Calculated properties

Pb2BiTaO6 (Amm2) | PBEsol | volume per atom 16.6 A^3/atom
tetragonal Cd5S3Te2 (I-4m2) | PBEsol+D3(BJ) | volume per atom 27.7 A^3/atom
Ge5Se2Te3 (R-3m) | r2SCAN | volume per atom 24.7 A^3/atom
InSc2N3 (C2/m) | PBE | volume per atom 14.0 A^3/atom
Y2ScInN4 (I-4m2), +1.5% biaxial strain in the (001) plane | PBE | volume per atom 13.9 A^3/atom
monoclinic Ta2O4Te (C2/m), at 6 GPa | PBEsol | volume per atom 16.2 A^3/atom
monoclinic GeSi3O8 (C2/m), -1% biaxial strain in the (010) plane | rigid-ion Morse (force field) | volume per atom 8.5 A^3/atom
In3GaSbAs3 (R3m) | LDA | volume per atom 27.7 A^3/atom
GaAl2Sb3 (Cm), Cm order | MACE-MPA-0 (machine-learned potential) | volume per atom 29.9 A^3/atom
tetragonal Cu4BN2Cl (P4/mmm) | PBE | volume per atom 12.6 A^3/atom
cubic perovskite PbHfO3 | optB88-vdW | volume per atom 14.1 A^3/atom; vs experiment: PbHfO3 (Pbam): volume = 14.12 Å³/atom (diffraction)
orthorhombic In2GaAlP4 (Pmm2) | PBE | volume per atom 23.5 A^3/atom